* Ti$_{2}$MoRu in Fm-3m: WC wavenumber of the lowest-lying optical phonon at the Brillouin zone centre (negative if imaginary) 178.2 cm⁻¹
* ZnO in P63mc, +1% biaxial strain in the (11-20) plane: PET-MAD-S 1.6 (machine-learned potential) energy difference ΔE with respect to the unstrained lattice 1.460 meV per atom, mean biaxial stress (tension positive) 1.977 GPa
* Sn2S3 in C2/m: DFT (LDA) density of states within about 0.4 eV of the Fermi energy 0.355 states/eV per atom, highest phonon frequency at q = 0 for the cell used in the calculation 292.7 cm⁻¹
* SbNO in Cc: EV93 theoretical smallest direct gap 1.958 eV
* stannite Ag$_{2}$CdSnSe$_{4}$, (110)-plane biaxial strain: +1.5%: evGW0@r2SCAN theoretical band gap 0.50 eV
* Rb$_{2}$AgAlCl$_{6}$ in Fm-3m: DFT-r2SCAN crystallographic density D$_{x}$ 3.350 g cm⁻³, average nearest-neighbor distance 2.622 Å, a-axis lattice constant 10.09 Å, mean bond length between the Al site and its 6 nearest neighbours 2.338 Å
* Pd2MgCu3 in P4/mmm: WC theoretical band gap 0.00 eV
* Zr2Ga in I4/mcm: r2SCAN+SOC E$_{f}$ -0.54 eV atom⁻¹ [measured: formation enthalpy -160 kJ/mol, or -0.553 eV per atom (give or take 0.022, by direct synthesis calorimetry)]
* RbAcSeTe in R3m, lattice fixed to that of KAcSeTe: DFT-PBEsol wavenumber of the lowest-lying optical phonon at the Brillouin zone centre (negative if imaginary) 70.77 cm⁻¹, mean clamped-ion dielectric constant 5.703, long-wavelength index of refraction (isotropic average) 2.388, linear birefringence (e-ray index minus o-ray index) -0.318
* Cd2Zn5Te7 in R3m: MACE-MPA-0 (machine-learned potential) (remark: without LO-TO splitting) ω$_{max}$(Γ) 178 cm⁻¹
* MgAg$_{2}$SiSe$_{4}$ in I-4: DFT-r2SCAN (remark: without LO-TO splitting) ω$_{max}$(Γ) 397 cm⁻¹
* Ta$_{5}$NbC$_{4}$ in P4/m, under 3 GPa: CHGNet 0.3.0 (machine-learned potential) wavenumber of the lowest-lying optical phonon at the Brillouin zone centre (negative if imaginary) 48.80 cm⁻¹
* Ga2Al2As3Sb in Cmm2: PET-OMAD-S (machine-learned potential) K$_{0}$ 61 GPa
* Mg$_{2}$BeHgS$_{4}$ in R3m: DFT-r2SCAN theoretical band gap 1.55 eV
* ZrTiNbN3 in P312: mBEEF mean atomic volume 11.0 Å³ per atom
* Ti$_{4}$SeS in P-6m2: PET-MAD-S 1.6 (machine-learned potential) (remark: without LO-TO splitting) ω$_{max}$(Γ) 368 cm⁻¹